DFT results

## tetragonal VTiSr2O6 in P4/mmm, under biaxial strain of -0.8% in the (100) plane
GGA-PBE results
N(E) within ~0.2 eV of EF: 0.246 states/eV per atom
spin polarization P close to the Fermi level: 69.86 %
highest spin moment of any atom: 0.809 μ_B
E_strain: 1.907 meV/atom
mean biaxial stress (tension positive): -2.969 GPa

## orthorhombic PtSi in Pnma, +2% uniaxial strain along [100]
GGA-PBEsol results
cell volume per atom: 15 Å³/atom
expt.: unstrained PtSi (Pnma): volume 14.79 Å³/atom (diffraction)

## cubic TiBaO3 in Pm-3m, (001) plane strained biaxially by -2.4%, remaining dimensions unchanged
GGA-PBEsol results
lowest optical phonon frequency at Γ (imaginary shown as negative): -157.9 cm⁻¹

## cubic PtHfSi in F-43m
rev-vdW-DF2 results
computed VBM–CBM gap: 1.3 eV

## tetragonal ZrHfSi2O8 in I-4m2, under biaxial strain of -1.5% in the (001) plane
LDA results
lowest optical phonon frequency at Γ (imaginary shown as negative): 103.2 cm⁻¹

## Mo2SSe3, isolated sheet
PBE0@PBE results
computed VBM–CBM gap: 2.6 eV

## rhombohedral AlCo in R-3m, ordered C2/m structure
optB88-vdW results
remark: doubtful: it includes the strain energy of another functional's geometry
configurational energy (R-3m ordering taken as zero): -0.003 meV/atom

## cubic TiO2 in Fd-3m
HSE results
computed smallest valence-to-conduction band gap at the same k-point: 4.756 eV
expt.: TiO2 (anatase, I41/amd): smallest direct gap 3.5 eV

## monoclinic ScB3N4 in Cm
GGA-PBE results
computed smallest valence-to-conduction band gap at the same k-point: 0.956 eV

## orthorhombic Co4GeSi in Pmn2_1
GGA-PBEsol results
magnetization M: 0.2 Bohr magnetons per atom

## trigonal HgS in P3_221
GGA-PBE results
crystal density: 6.880 g/cm³
mean NN distance: 2.373 Å
a-axis length: 4.464 Å
c: 9.760 Å
mean S-site bond distance (CN = 2): 2.373 Å
expt.: density 8.1 g/cm³ (alpha, 298 K), a = 4.149, c = 9.495 Å (cinnabar, 298 K, X-ray diffraction)

## willemite-II Si3N4, uniaxial [111] strain of +2%, laterally clamped
GGA-PBEsol results
E_strain: 6.275 meV/atom
tension-positive uniaxial stress: 10.31 GPa